DFT results

Co2PtNiN (P4/mmm) (at 10 GPa) was studied in PBEsol, where its c13 equals 206.3 GPa, its c33 equals 488.9 GPa, its c44 equals 95.72 GPa, its largest on-site spin moment equals 1.374 Bohr magnetons, its ν (Hill average) equals 0.326 and its isotropic aggregate V_P equals 6.081 km s⁻¹. BiTe (F-43m) was studied in LDA, where its average volume per atom equals 43.6 Å³/atom. In the lab, BiTe (P-3m1) shows a volume of 33.89 Å³/atom (diffraction). 9R-zinc(II) sulfide (R3m) was studied in HISS, where its calculated E_g^dir equals 3.975 eV and its hole effective mass (harmonic mean over directions) equals 0.442 m0. Experimentally, ZnS (phase not stated) has a hole mass of 0.58 m_e (300 K, zincblende and wurtzite not distinguished). Experimentally, ZnS (zinc blende, F-43m) has a band gap of 3.7 eV. Within r²SCAN, BaIrRhO6 (P312) (at 8 GPa) (remark: doubtful: the average over energy may be far from the value at the Fermi level itself, and can even change the other way) is found to have a density of states within about 0.2 eV of the Fermi energy of 0.451 states/eV per atom.